Computed values

Crystal	Space group	Case	Functional	Remark	Result	lab value
Ag2HgTiO4	P-3m1, No. 164	-	LDA	-	DOS within ~0.2 eV of E_F 0.946 states/eV per atom	-
FeB-type titanium monosilicide	Pnma, No. 62	under uniaxial strain of +1.5% in the [100] direction	PET-MAD-S 1.6 (machine-learned potential)	-	total energy per atom referenced to zero strain 1.750 meV atom⁻¹; σ (uniaxial, tension positive) 2.561 GPa	-
TiNbAl6	C2/m, No. 12	-	PBEsol	-	DOS within ~0.2 eV of E_F 0.335 states/eV per atom	-
boron antimonide (BSb)	P-6m2, No. 187	-	LDA	-	V/N 21.7 Å3/atom	-
fcc palladium	-	-	PBE	-	DOS within ~0.2 eV of E_F 2.103 states/eV per atom; mean magnitude of the group velocity on the Fermi surface 2.966 10⁵ m/s; G_VRH 48.80 GPa; E_VRH 133.4 GPa; elastic stiffness coefficient c11 201.9 GPa; elastic stiffness coefficient c12 148.9 GPa	shear modulus 43 GPa (polycrystal, coarse-grained, fully dense), Young's modulus 124 GPa (in tension), C11 224.5 GPa (single crystal), C12 171 GPa (fcc, single crystal)
ZnInAlO4	Imma, No. 74	-	r2SCAN	-	d_max from O to its first coordination shell 2.158 angstrom	-
δ-MoN	P63mc	+2% biaxial strain in the (0001) plane, other dimensions held	BLYP	doubtful: the average over energy may be far from the value at the Fermi level itself, and can even change the other way	DOS within ~0.4 eV of E_F 0.404 states/eV per atom	-
ordered GaSb0.5As0.5	P3m1, No. 156	P3m1-ordered, unlike-pair fraction 38%	PBEsol	-	V/N 25.6 Å3/atom	-
ordered Sn0.5Si0.5C	P3m1, No. 156	P3m1-ordered, unlike-pair fraction 25%	HSE06	-	computed band gap E_g 1.88 eV	-
cubic SrMoO3	Pm-3m	-	PBE	-	DOS within ~0.2 eV of E_F 0.373 states/eV per atom	-
Au2AlPbO4	P-6m2, No. 187	biaxially strained by +3% in the (0001) plane	PET-OMat-S (machine-learned potential)	-	V/N 14.8 Å3/atom	-
PbSi3C2Ge2	Pm, No. 6	+2% [001] uniaxial strain, lateral dimensions fixed	PBE	-	DOS within ~0.4 eV of E_F 0.205 states/eV per atom	-
Eu4CoSn	F-43m, No. 216	-	PBE+U	-	E_form -0.10 eV atom⁻¹	-
CdCuW2O8	P2, No. 3	-	PBEsol	-	V/N 11.7 Å3/atom	-
NbTiSe3Te	P3m1, No. 156	biaxially strained by -1.5% in the (0001) plane	r2SCAN	doubtful: the average over energy may be far from the value at the Fermi level itself, and can even change the other way	DOS within ~0.2 eV of E_F 0.745 states/eV per atom	-
La2YScO6	P3m1, No. 156	-	SevenNet-l3i5 (machine-learned potential)	without LO-TO splitting	ω_max(Γ) 568 cm-1	-
B4 magnesium selenide	-	-	PBE+D3(BJ)	-	bulk elastic modulus 50 GPa	MgSe (Fm-3m): bulk modulus 62.8 GPa (powder, energy-dispersive X-ray diffraction under pressure)
MoP	P-6m2	-2% biaxial strain in the (0001) plane	PBE	-	V/N 14.2 Å3/atom	unstrained MoP (P-6m2): volume 14.35 Å³/atom (diffraction)
Ni3Ag3Ga2	Pmmm	-	MACE-MPA-0 (machine-learned potential)	-	bulk elastic modulus 116 GPa	-
ordered MgSn0.25Ge0.25Si0.5O3	P1, No. 1	biaxially strained by -1% in the (100) plane	PBEsol	doubtful	hole conductivity effective mass (directional harmonic mean) 4.073 m_0	-
Si4Ge3C	P-43m, No. 215	biaxially strained by +2% in the (111) plane	PBE	doubtful	DOS within ~0.2 eV of E_F 0.057 states/eV per atom	-
YScN2	P4/mmm, No. 123	under uniaxial strain of -3% in the [100] direction	PET-OMat-S (machine-learned potential)	-	lowest q = 0 optical phonon frequency ν_opt (minus sign if imaginary) -161.8 cm-1	-
HfSn3Se8	Cmmm	at 2 GPa	PBE	doubtful: the average over energy may be far from the value at the Fermi level itself, and can even change the other way	DOS within ~0.4 eV of E_F 0.347 states/eV per atom	-
Ag3CuNi2Sn2	P-4m2, No. 115	under uniaxial strain of +0.8% in the [100] direction	SevenNet-l3i5 (machine-learned potential)	-	V/N 16.3 Å3/atom	-